When ThFe2 (space group #227) is calculated with r2SCAN, the a-axis lattice constant is 7.479 Å, the ρ is 10.91 g/cm^3, the mean distance to the closest neighbouring atom is 2.796 Å, the minimum first-shell distance around Fe is 2.644 Å and the maximum first-shell Fe–neighbour separation r_max is 2.644 Å.
We ran PBE on a sheet of HgZnCl4 and found that its a-axis lattice constant is 3.781 Å, its unit cell dimension b is 6.579 Å, its mean distance to the closest neighbouring atom is 2.521 Å and its distance between the outermost atomic planes is 2.894 Å.
When Rb2MnS2 (space group #72) is calculated with PBE, the a-axis lattice constant is 7.145 Å, the unit cell dimension b is 13.30 Å, the c is 6.420 Å, the ρ is 3.157 g/cm^3 and the mean distance to the closest neighbouring atom is 2.820 Å. In the lab, it shows a = 7.119, b = 13.14, c = 6.295 Å (diffraction, on the paper's own axes).
When ScHf5 (space group #189) is calculated with PBE, the a-axis lattice constant is 5.567 Å, the c is 5.048 Å, the ρ is 11.49 g/cm^3, the mean distance to the closest neighbouring atom is 3.128 Å, the minimum first-shell distance around Hf is 3.123 Å and the maximum first-shell Hf–neighbour separation r_max is 3.272 Å.
We ran PBE+D3(BJ) on WNbS3Te (space group #187) (uniaxial strain ∥ [11-20]: -0.8%) and found that its a-axis lattice constant is 3.247 Å, its c is 25.40 Å, its ρ is 7.207 g/cm^3, its mean distance to the closest neighbouring atom is 2.524 Å, its minimum first-shell distance around Nb is 2.450 Å and its maximum first-shell Nb–neighbour separation r_max is 2.806 Å.
When defect chalcopyrite HgGa2Se4 (uniaxial strain ∥ [001]: -1.5%) is calculated with PBEsol, the a-axis lattice constant is 5.763 Å, the c is 10.65 Å, the ρ is 6.159 g/cm^3, the mean distance to the closest neighbouring atom is 2.456 Å, the minimum first-shell distance around Ga is 2.422 Å and the maximum first-shell Ga–neighbour separation r_max is 2.427 Å. As measured, unstrained HgGa2Se4 (I-4) has a = 5.693, c = 10.826 Å (X-ray diffraction). As measured, unstrained HgGa2Se4 (defect chalcopyrite, I-4) has a density of 6.18 g/cm³.
When HfZrC2 (space group R-3m) (-1% biaxial strain in the (0001) plane) is calculated with PBEsol, the a-axis lattice constant is 3.247 Å, the c is 16.16 Å, the ρ is 9.920 g/cm^3, the mean distance to the closest neighbouring atom is 2.303 Å, the minimum first-shell distance around C is 2.297 Å and the maximum first-shell C–neighbour separation r_max is 2.319 Å.
When LiCuCl2 (space group #166) (at 9 GPa) is calculated with r2SCAN, the a-axis lattice constant is 3.466 Å, the c is 16.70 Å, the ρ is 4.054 g/cm^3 and the mean distance to the closest neighbouring atom is 2.431 Å.
We ran PBEsol on FeCoB2 (space group #11) and found that its a-axis lattice constant is 3.930 Å, its unit cell dimension b is 3.005 Å, its c is 5.206 Å, its ρ is 7.369 g/cm^3, its mean distance to the closest neighbouring atom is 1.952 Å and its lattice parameter β (conventional cell) is 90.70 deg.
When HfTi2Nb3C5N (space group #8) is calculated with PBEsol, the a-axis lattice constant is 13.56 Å, the unit cell dimension b is 3.128 Å, the c is 6.265 Å, the ρ is 8.052 g/cm^3, the mean distance to the closest neighbouring atom is 2.164 Å and the lattice parameter β (conventional cell) is 103.2 deg.
When V9Ag3O16 (space group #115) is calculated with PBE+U, the a-axis lattice constant is 6.160 Å and the c is 8.934 Å.
When In3PAsBi (space group #6) (biaxially strained by +0.8% in the (001) plane) is calculated with PBE, the a-axis lattice constant is 7.839 Å, the unit cell dimension b is 4.490 Å, the c is 10.95 Å, the ρ is 5.683 g/cm^3, the mean distance to the closest neighbouring atom is 2.690 Å and the minimum first-shell distance around Bi is 2.885 Å.
We ran PBE+U on NaAgCr3O7 (space group Fmmm) and found that its a-axis lattice constant is 5.800 Å, its unit cell dimension b is 11.37 Å and its c is 16.68 Å.
We ran PBE+U on KMnVF6 (space group #74) and found that its a-axis lattice constant is 7.432 Å, its unit cell dimension b is 7.682 Å and its c is 10.74 Å.
When Hg2SSe (space group #156) (biaxially strained by -1.2% in the (0001) plane) is calculated with PBEsol, the a-axis lattice constant is 4.203 Å, the c is 7.041 Å, the ρ is 7.896 g/cm^3, the mean distance to the closest neighbouring atom is 2.568 Å, the minimum first-shell distance around S is 2.539 Å and the maximum first-shell S–neighbour separation r_max is 2.563 Å.
When W3MoSi8 (space group #10) (biaxially strained by -3.6% in the (010) plane) is calculated with PBEsol, the a-axis lattice constant is 4.353 Å, the unit cell dimension b is 4.584 Å, the c is 7.551 Å, the ρ is 9.612 g/cm^3, the mean distance to the closest neighbouring atom is 2.506 Å and the minimum first-shell distance around W is 2.511 Å.